With revTPSS, we obtain for table salt a bulk modulus of 24 GPa. When it is measured, the bulk modulus is 24 GPa (rock salt). With LAK, we obtain for 1T-titanium(IV) selenide a bulk modulus of 31 GPa. With revTPSS, we obtain for alpha-As2Te3 (space group C2/m) a bulk modulus of 24 GPa. When As2Te3 (C2/m) is measured, the bulk modulus is 24 GPa (powder, high-pressure X-ray diffraction). With LAK, we obtain for fcc Ir (space group Fm-3m) a bulk modulus of 333 GPa. Experiment gives it a bulk modulus of 364 GPa. Calculations on C15 ZrFe2 (space group Fd-3m) with BEEF-vdW yield a bulk modulus of 139 GPa. Experimentally, ZrFe2 (Fd-3m) has a bulk modulus of 148.2 GPa (C15 Laves, polycrystal, corrected for porosity, ultrasonic pulse-echo). Calculations on lanthanum orthophosphate (space group P21/c) with AM05, Reuss's bound, as under hydrostatic pressure yield a bulk modulus of 104 GPa. In experiments on LaPO4 (P21/c), the bulk modulus is 125 GPa (single crystal, high-pressure single-crystal X-ray diffraction). Calculations on bcc barium metal with vdW-DF2 yield a bulk modulus of 10 GPa. Experimentally, it has a bulk modulus of 10.3 GPa (300 K). With r²SCAN0, Reuss's bound, as under hydrostatic pressure, we obtain for BiMn2O5 (space group Pbam) a bulk modulus of 143 GPa. Experiment gives it a bulk modulus of 138 GPa (synchrotron powder XRD in diamond anvil cell). Calculations on rock-salt calcium monoselenide with revPBE yield a bulk modulus of 44 GPa. In the lab, CaSe (Fm-3m) shows a bulk modulus of 51 GPa (equation of state). Calculations on perovskite KMgF3 (space group Pm-3m) (on the r2SCAN structure) with RPA yield a bulk modulus of 78 GPa. When it is measured, the bulk modulus is 71.2 GPa (cubic perovskite, high-pressure synchrotron powder x-ray diffraction). Calculations on Na2Mg(CO3)2 (space group R-3) with vdW-DF-cx, Reuss's bound, as under hydrostatic pressure yield a bulk modulus of 65 GPa. In the lab, it shows a bulk modulus of 71.1 GPa (single crystal, synchrotron single-crystal XRD in a diamond-anvil cell to 13.7 GPa). With LAK, Reuss's bound, as under hydrostatic pressure, we obtain for body-centered orthorhombic beryllium dihydride a bulk modulus of 24 GPa. Calculations on barium manganese tetrafluoride (space group Cmc21) with HSE06 yield a bulk modulus of 57 GPa. Calculations on chromium(III) oxide chloride (space group Pmmn) with rev-vdW-DF2, Reuss's bound, as under hydrostatic pressure yield a bulk modulus of 27 GPa. As measured, it has a bulk modulus of 29 GPa (orthorhombic FeOCl-type layered ambient phase, single crystal, single-crystal x-ray diffraction in diamond anvil cell). Calculations on xenotime thulium orthophosphate with HSE06 yield a bulk modulus of 156 GPa. When TmPO4 (I41/amd) is measured, the bulk modulus is 144 GPa (zircon, 300 K, high-pressure XRD). Calculations on neighborite (sodium magnesium trifluoride) with revPBE+D3 yield a bulk modulus of 68 GPa. When it is measured, the bulk modulus is 75.6 GPa (single crystal, Brillouin scattering).